Q: What does LDA give for rhombohedral BaBiO3 (+2.25% equibiaxial strain in (11-20), other strain components zero) (remark: doubtful: the cells may differ in a second way, such as a distortion that only some of them made, so their differences needn't come from the stated change)?
A: The E_strain is 8.815 meV per atom.

Task: estimate the PET-OMAD-S (machine-learned potential) result for tetragonal RuPt2Ag (space group No. 123).
Answer: lowest zone-center optical phonon frequency (negative if imaginary) 88.88 cm^-1

Task: estimate the rSCAN result for Nb2C (space group P-3m1) (-3.6% uniaxial strain along [0001]).
Answer: mean atomic volume 13.8 Å³/atom

Q: What does PET-OMAD-S (machine-learned potential) give for monoclinic ordered SnS0.25Se0.5Te0.25 (space group No. 12) (remark: without LO-TO splitting)?
A: The highest-frequency Γ mode without LO–TO splitting is 167 cm^-1.

Q: What does DD-r2SCANH give for trigonal CaMg5P4 (space group No. 164)?
A: The calculated smallest direct gap is 3.276 eV.

Q: What does HSE06 give for tetragonal BaY2O2 (space group No. 139)?
A: The lowest zone-center optical phonon frequency (negative if imaginary) is 35.29 cm^-1.

Q: What does PBEsol give for CsKRb2Mg4As4 (space group I4mm)?
A: The E_f is -0.67 eV atom⁻¹.

Task: estimate the PBEsol result for trigonal Y2O2Te (space group No. 164).
Answer: Debye temperature (elastic) 398.2 K

Q: What does PBEsol give for trigonal Y2Pt3AuAl2 (space group No. 156)?
A: The bulk modulus B is 136 GPa.

Task: estimate the PBEsol result for trigonal ZnS (space group No. 156).
Answer: lowest zone-center optical phonon frequency (negative if imaginary) 27.40 cm^-1

Task: estimate the r2SCAN result for trigonal AgLi2LaP2 (space group No. 164).
Answer: calculated band gap 0.69 eV

Task: estimate the WC result for cubic Au (space group No. 225) (uniaxial [001] strain of +3%).
Answer: DOS within ~0.2 eV of E_F 0.289 states/eV per atom, ⟨v_F⟩ 13.26 10⁵ m/s, ħω_p (directional average) 8.851 eV, ab-plane unscreened plasma frequency 8.850 eV, c-axis Drude plasma frequency 8.852 eV and direction-averaged ρλ 8.430 10⁻¹⁶ Ω m²
Experiment gives unstrained Au (Fm-3m) a plasma energy of 8.9 eV (Drude fit with constant interband permittivity), a plasma energy of 9 eV (Drude, interband term separate) and a plasma energy of 8.45 eV (Drude fit to optical data).

Task: estimate the HISS result for orthorhombic ordered Ga0.5Al0.5As0.25P0.5Sb0.25 (space group No. 35).
Answer: Vickers hardness (empirical model) 7.506 GPa, aggregate compressional wave velocity V_P 5.965 km s⁻¹, transverse sound velocity v_t of the polycrystalline aggregate 3.469 km s⁻¹ and Debye temperature (elastic) 404.6 K

Q: What does LDA give for cubic TiRhCuAl (space group No. 216)?
A: The DOS within ~0.2 eV of E_F is 0.819 states/eV per atom and the ⟨v_F⟩ is 2.792 10⁵ m/s.

Task: estimate the DSH result for tetragonal YScInN3 (space group No. 107) ((001) biaxial strain, ε = +1.6%).
Answer: calculated smallest direct gap 1.960 eV

Task: estimate the HSE06 result for BaGeSi (space group P-6m2).
Answer: calculated band gap 0.00 eV

Q: What does MACE-MPA-0 (machine-learned potential) give for monoclinic Pt5Cd (space group No. 12)?
A: The E_f is -0.12 eV atom⁻¹.

Task: estimate the DD-PBE0 result for tetragonal ordered Mg0.25Cd0.25Zn0.5S (space group No. 121) (uniaxial [110] strain of -1.5%).
Answer: calculated band gap 3.48 eV

Q: What does PBEsol give for Al2SeSTe (space group Cc)?
A: The mean atomic volume is 26.3 Å³/atom.

Q: What does PBEsol give for trigonal La3In2Ga (space group No. 164)?
A: The DOS within ~0.2 eV of E_F is 0.626 states/eV per atom.

Q: What does optPBE-vdW give for ZrTi2MoGe2 (space group P4mm)?
A: The mean atomic volume is 16.9 Å³/atom.

Q: What does r2SCAN+D3(BJ) give for tetragonal YZrC2 (space group No. 123)?
A: The mean atomic volume is 14.4 Å³/atom.

Task: estimate the PET-OMAD-S (machine-learned potential) result for hexagonal Cd3STe2 (space group No. 186).
Answer: E_f -0.42 eV atom⁻¹

Task: estimate the SG4 result for tetragonal B2AsN (space group No. 115) (at p = 2 GPa).
Answer: mean atomic volume 9.3 Å³/atom